Crystal & Space group & System & measured & Theory & Volume [Å³ per atom] \\
\hline
CuC5N3H4S & P21 & at 6 GPa & CuC5N3H4S (P21) at ambient pressure: volume 12.08 Å³/atom (293 K, diffraction) & CHGNet 0.3.0+D3(BJ) (machine-learned potential) & 8.6 \\